Computed values

crystal; space group; case; theory; remark; result; measured
MoRh3Al2; P4/mmm; Fe substituting for Rh (13-fold site), 1 in 12; PET-OMat-S (machine-learned potential); -; energy of substitution 0.9 eV; -
WVS2Se2; Pm; neutral S interstitial, 24-atom cell, from the pure elements; r²SCAN+D3(BJ); -; defect formation energy 1.6 eV; -
In3GaAl4P8; P3m1; neutral P vacancy (site 3 of 8), 48-atom cell; PBEsol; doubtful: the moment doesn't fit the electron count, so bands are partly filled on this k-mesh; "total magnetic moment per cell 0.501 μ_B; largest single-site spin moment (m_max) 0.044 μ_B"; -
B1 Pd6 Y2; No. 225; neutral B vacancy (VB), 36-atom supercell, referenced to the pure elements; r²SCAN+SOC; -; defect formation energy -0.5 eV; -
Cu4 Ga1 Ge1; No. 74; -; r2SCAN; -; DOS within ~0.4 eV of EF 0.215 states/eV per atom; -
Ba1 In2 Pt1 Rh1; No. 129; -; PBEsol; -; DOS within ~0.4 eV of EF 0.477 states/eV per atom; -
wurtzite InP; -; Al-on-In substitution (AlIn), substituted fraction x = 1/24; HSE06; -; "calculated width of the largest electronic gap close to EF 1.518 eV; calculated energy of the lowest unoccupied state relative to the highest occupied state 1.518 eV"; InP (P63mc): band gap 1.42 eV (nanostructure, 300 K, photoluminescence)
Ce1 P2; No. 14; (0 1 0) slab, thickness t = 6.2 Å; PBEsol+SOC; -; calculated bandgap energy 0.0 eV; -
N6 Zn1; No. 1; neutral interstitial Cl (Cl_i), Zn-rich case, periodic cell with 28 atoms; LDA; doubtful: it includes the strain energy of another functional's geometry; defect formation energy 0.0 eV; -
Nb3 Ti3 Zr1; -; film, in (001) orientation,, ~15 Å thick, indexed on the ordered crystal's axes, outermost Zr replaced by Sc; HSE06; -; work function φ 3.1 eV; -
WMoS2Se2; P2/m; sheet, 3 layers; rVV10; -; cleaving energy 0.5 J m-2; -
Ag3 Fr1 Rb2 Sb2; No. 166; neutral Fr vacancy (VFr), supercell size: 32 atoms; HSE06; doubtful; total magnetic moment per cell 1 μ_B; -
As1 Ga3 In2 Sb4; No. 160; -; PET-MAD-S 1.6 (machine-learned potential); -; mean atomic volume 30 Å³ per atom; -
F1 H1 Mg1 O1; No. 31; -; r²SCAN-L; doubtful; mh* (harmonic average over directions) 1.745 m_e; -
Co1 Ir2 Mn1; No. 123; neutral Co vacancy (VCo), supercell size: 32 atoms; r2SCAN; -; "DOS within ~0.4 eV of EF 0.985 states/eV per atom; DOS spin polarization near EF 8.85 %; total magnetic moment per cell 42.34 μ_B; largest single-site spin moment (m_max) 3.475 μ_B"; -
In4 S1 Se3; No. 186; -; B3LYP; -; "calculated width of the largest electronic gap close to EF 1.506 eV; calculated energy of the lowest unoccupied state relative to the highest occupied state 1.506 eV"; -